Calculated properties

PBEsol gives orthorhombic Ga<sub>2</sub>NiCa [No. 63] a formation energy of -0.5 eV per atom.
HSEsol gives MgPd2Cd3 [P6/mmm] a B<sub>0</sub> of 88 GPa.
HSE06 predicts that SrCu2O2 [I41/amd] (+1% uniaxial strain along [001]) has a theoretical E<sub>g</sub> of 3.2 eV. When unstrained SrCu2O2 (I41/amd) is measured, the band gap is 3.3 eV.
HSE06 predicts that half-Heusler IrTiAs (pressurized to 8 GPa) has a lowest Γ-point phonon frequency excluding acoustic modes (imaginary reported as negative) of 227.5 cm^-1.